First-principles data

Crystal; Symmetry; System; observed; Method; Remark; Calculated Eg [eV]
BaDy2CuO5; Pnma; -; -; PBE0; 4f levels left out; 4.55
zircon-type LuPO4; I41/amd; -; band gap 8.27 eV (approximate value); AM05; -; 6.05
chalcopyrite cadmium tin phosphide; I4̄2d; -; band gap 1.2 eV; B3LYP; -; 1.09
cadmium arsenide (Cd₃As₂); I4₁/acd; -; optical gap 0.08 eV (5 K, infrared reflectivity); PBE0; -; 0.53
inverse spinel magnesium ferrite; Imma; -; -; vdW-DF2; -; 0.00
KY(TeO₃)₂; Pnma; -; -; PBE0; -; 5.15
LiBaB9O15; R-3c; on the r2SCAN structure; -; PBE0; -; 8.20
CoGa2O4; Imma; on the r2SCAN+U structure; CoGa2O4 (spinel, Fd-3m): optical gap 3.55 eV (single crystal, pseudo-direct, optical absorption); LC-ωPBE; -; 8.09
Sb₅O₇I; P2₁/c; lattice parameters and atomic positions from r2SCAN+rVV10; optical gap 3.3 eV (2MC, single crystal, 298 K, optical absorption edge); r²SCANh; -; 3.60
B1 rubidium fluoride; -; using the r²SCAN-relaxed structure; band gap 10.4 eV; HSE06 with spin-orbit coupling; -; 7.64
tellurantimony (antimony telluride); -; lattice parameters and atomic positions from r2SCAN+rVV10; band gap 0.3 eV (tetradymite, 298 K); QSGW with the vertex; -; 0.48
BaHo2ZnO5; Pnma; -; -; r²SCANh; 4f levels left out; 4.51